- CrNi2Sn [Pm-3m, #221]: DFT (PBEsol) (remark: not the ground state) volume 13.4 Å³ per atom
- MgCuAlTe3 [Cm, #8]: PET-OMat-S+D3(BJ) (machine-learned potential) (remark: without LO-TO splitting) top optical phonon 332 cm⁻¹
- Sr3PbH2 [Cmcm, #63], in the Ca3PbH2 lattice: HISS calculated band gap 0.74 eV
- PNS2Cl6 [Immm, #71]: DFT-LDA (remark: doubtful) mean electron mass 1.66 electron masses
- Mg5Pd4Fe [P4/mmm, #123]: DFT (r2SCAN) energy of formation -0.51 eV per atom
- Hf3In2 [R-3m, #166]: PET-OMat-S (machine-learned potential) elastic constant C11 168.5 GPa, elastic constant C12 89.08 GPa, elastic constant C13 58.69 GPa, elastic constant C33 194.9 GPa, elastic constant C44 42.33 GPa
- C6H4Br2O2Se [Pc], at 1.5 GPa: DFT-LDA (remark: doubtful) hole mass (harmonic mean over directions) 3.657 m_e
- AgCuS6 [C2/m, #12]: hybrid DFT (HSE06) density of states within about 0.2 eV of the Fermi level 0.253 states/eV per atom
- HfMo6P4 [P-6m2, #187], at 1.5 GPa: DFT (r2SCAN) calculated band gap 0.00 eV
- FeZn12 [Im-3, #204]: PET-OMat-S (machine-learned potential) shear modulus (Hill average) 13.73 GPa, Young's modulus (Hill average) 38.71 GPa, elastic constant C11 79.57 GPa, elastic constant C12 67.81 GPa, elastic constant C44 23.93 GPa, Poisson's ratio (Hill average) 0.410
- PdNiSb4 [P4/mmm, #123]: hybrid DFT (HSE06) calculated band gap 0.00 eV
- corundum-type V2O3 [R-3c]: AM05 net moment 0.49 μB per atom
- SrIr2Si2 [I4/mmm, #139], uniaxial strain ∥ [100]: +3%: DFT (r2SCAN) density of states within about 0.2 eV of the Fermi level 0.245 states/eV per atom, energy relative to the unstrained cell 11.88 meV/atom, uniaxial stress, positive in tension 7.048 GPa
- Fe6Pt5Ni [Immm, #71], ε_biax = -1% in the (100) plane: DFT (PBEsol) net moment 1.60 μB per atom
- Sn3Br4I2 [P-3m1, #164], ε_biax = -2% in the (0001) plane: rev-vdW-DF2 calculated smallest direct gap 1.806 eV
- Cs2NaCoC6N6 [Fm-3m, #225]: DD-r²SCANH calculated band gap 9.75 eV
- Lu3Ru2Al [P4/mmm, #123]: DFT (PBEsol) density of states within about 0.2 eV of the Fermi level 0.537 states/eV per atom
- COTe [R3m, #160]: HSE06+D3 volume 30.2 Å³ per atom
- MgCd5S4Te2 [P3m1, #156]: DFT (r2SCAN) elastic Debye temperature 198.6 K
- Sc3Ni2Hg [P4/mmm, #123]: PBEsol+DMFT largest lasting moment of a d shell in the paramagnet 0.066 μB, largest instantaneous moment of a d shell 1.011 μB, mass enhancement of the quasiparticles 1.124
- Sr4In3Al [Pmm2]: DFT (r2SCAN) longest distance from Al to its first shell of neighbours 2.962 Å
- InN [F-43m]: DFT (PBEsol) volume 15.5 Å³ per atom [lab value: InN (P63mc): volume = 15.39 Å³/atom (diffraction)]
- ScPd5Al4 [P4/mmm, #123]: hybrid DFT (HSE06) calculated band gap 0.00 eV
- Y2AgGe6 [Amm2]: SCAN (remark: doubtful: it includes the strain energy of another functional's geometry) energy of formation -0.39 eV per atom